Simulation summary

tetragonal C3 Nb1 Ta1 Ti1 [I4mm, no. 107], +0.8% (001) biaxial strain by DFT (PBEsol) -> calculated bandgap 0.00 eV
tetragonal B2 Ir2 Zn1 [I4/mmm, no. 139], -3.6% (001) biaxial strain by PET-OMAD-S+D3(BJ) (machine-learned potential) -> atomic volume 10.4 Å³/atom [expt.: unstrained B2 Ir2 Zn1 (I4/mmm): volume 11.08 Å³/atom (diffraction)]
monoclinic ordered Hf₀.₅Ti₀.₅Si₀.₇₅Ge₀.₂₅ [Pm, no. 6] by PET-MAD-S 1.6 (machine-learned potential) -> bulk modulus 135 GPa
ordered Sn₀.₅Ge₀.₅Te, two-dimensional structure by DFT (r2SCAN) (remark: doubtful) -> IP 4.49 eV
orthorhombic Cs1 La1 O6 Zr2 [Amm2, no. 38] by DFT (r2SCAN) -> atomic volume 14.7 Å³/atom
orthorhombic Hf2 O6 Pb1 Sr1 [Pmm2, no. 25] by DFT (PBEsol) -> calculated bandgap 3.25 eV
β-SbO₂ [C2/c, no. 15], -1.5% uniaxial strain parallel to [100] by DFT (PBEsol) -> distance from Sb to its farthest first-shell neighbor 2.210 Å, average lateral strain 0.310 %
tetragonal ordered Cd₀.₅Hg₀.₅O [P4/mmm, no. 123], +2.25% uniaxial strain parallel to [100] by DFT (PBE) -> electronic density of states near the Fermi level (within about 0.2 eV) 0.150 states/eV per atom, ΔE vs. the undeformed cell 2.062 meV per atom, σ_uniaxial (tensile > 0) 2.056 GPa
hexagonal Ag3 Mg1 [P6₃/mmc, no. 194], constrained to the MgCd₃ lattice by DFT (PBEsol) -> lowest zone-center optical phonon frequency (negative if imaginary) 59.29 cm-1
tetragonal Ag2 Cl5 Cs3 [P4/mmm, no. 123] by r²SCAN+D4 (remark: doubtful: it includes the strain energy of another functional's geometry) -> ΔH_f -1.44 eV/atom
hexagonal ordered Hf₀.₅Zr₀.₅ [P6̄m2, no. 187] by MACE-MPA-0 (machine-learned potential) -> lowest zone-center optical phonon frequency (negative if imaginary) 66.34 cm-1
In2BAlN4 [I-4] by MACE-MPA-0 (machine-learned potential) -> atomic volume 11.4 Å³/atom